monoclinic hafnium oxide by GW (G0W0@PBE) => calculated Eg (direct) 5.736 eV [observed: smallest direct gap 5.61 eV (monoclinic, powder, 300 K, diffuse reflectance)]